Computed values

Fe2Zn5Cd2S10 (Pma2); r2SCAN+rVV10; B0 59 GPa
Mg2SiO4 (Pbam); DFT (r2SCAN); atomic volume 8.8 Å³/atom; vs measured: Mg2SiO4 (Pnma): volume = 10.36 Å³/atom (295 K, diffraction)
VNaSe2 (R-3m); r2SCAN+rVV10; atomic volume 20.6 Å³/atom
Sc2Te2Se (Pbcn); r2SCAN+rVV10; ΔEf -1.54 eV atom⁻¹
ReTaB4 (Pmma); DFT (r2SCAN); density 11.76 g cm⁻³; cohesive energy per atom 7.15 eV atom⁻¹; electronic density of states at the Fermi level N(EF) 0.155 per eV per atom
LiSc2S3 (P-3m1), (0001) surface; DFT (r2SCAN); WF 2.48 eV
Al2MoSe4 (P1); r2SCAN+rVV10; E_hull (compound itself excluded from the hull) 61 meV per atom
RbK2NaRu2O8 (P21/c); DFT (r2SCAN); weight fraction released as O2 in the first step 1.0 %
Zn2YLiS4 (P-3m1); r2SCAN+rVV10; atomic volume 20.1 Å³/atom
Ni2InAlO5 (C2/m); r2SCAN+U; density 5.99 g cm⁻³; E_hull (compound itself excluded from the hull) 46 meV per atom
Rh5As2 (P4/nmm); r2SCAN+rVV10; atomic volume 15.0 Å³/atom
Sn2HgCu2O4 (P2_1/c); r2SCAN+rVV10; atomic volume 13.2 Å³/atom